DFT results

crystal, symmetry, case, observed, theory, remark, result
rhombohedral ordered Sc0.8In0.2N, "R-3m, rhombohedral", -, -, LDA, -, hole eff. mass (directional harmonic avg.) 0.383 m0
SbNbC2, -, "sheet, +2.4% uniaxial strain in its plane, at right angles to a shortest lattice vector", -, PBEsol, doubtful, E_vac − E_VBM 5.80 eV
L10 PtZn, "P4/mmm, tetragonal", +1% equibiaxial strain in (001), unstrained PtZn (P4/mmm): volume 14.40 Å³/atom (diffraction), LDA, -, atomic volume 13.6 Å³ per atom
orthorhombic HfTaTi2Si4, "Pmmm, orthorhombic", P = 12 GPa, -, PBEsol, -, maximum first-shell Ta–neighbour separation r_max 2.793 Å; (V − V0)/V0 -7.027 %
orthorhombic HfPbSiGeO8, "Imm2, orthorhombic", -, -, PBE, doubtful: it includes the strain energy of another functional's geometry, ΔHf -1.91 eV/atom
trigonal InGa2Sb3, "P3m1, trigonal", -, -, PET-OMAD-S (machine-learned potential), -, lowest optical phonon frequency at Γ (imaginary shown as negative) 31.26 cm-1
hexagonal InGaAlN3, "P63mc, hexagonal", -, -, PBEsol, doubtful, mean clamped-ion dielectric constant 6.344; static refractive index n(0) averaged over directions 2.519
orthorhombic ordered Ba0.5Ca0.5MgZn, "Amm2, orthorhombic", +1% equibiaxial strain in (100), -, PBE, -, density of states N(E) averaged over approximately EF ± 0.4 eV 0.658 states/eV per atom; ⟨σ∥⟩ (tension positive) 0.504 GPa
monoclinic Pt3Pd5Ge8, "Pm, monoclinic", +0.5% equibiaxial strain in (100), -, PBE, -, atomic volume 16.8 Å³ per atom
ZrSn3S8, -, "nanosheet, +1.5% in-plane uniaxial strain perpendicular to the shortest lattice vector", -, PBE, -, E_vac − E_VBM 6.61 eV
Si3As4, P31c, "-3.6% biaxial strain in the (0001) plane, other dimensions held", -, PBEsol, doubtful, elastic strain energy 22.20 meV atom⁻¹
ZnSnSb2, I-42d, -0.8% uniaxial strain along [001], -, BLYP+D3, doubtful: the differences between the cells may be largely numerical noise or rounding, lowest optical phonon frequency at Γ (imaginary shown as negative) 37.06 cm-1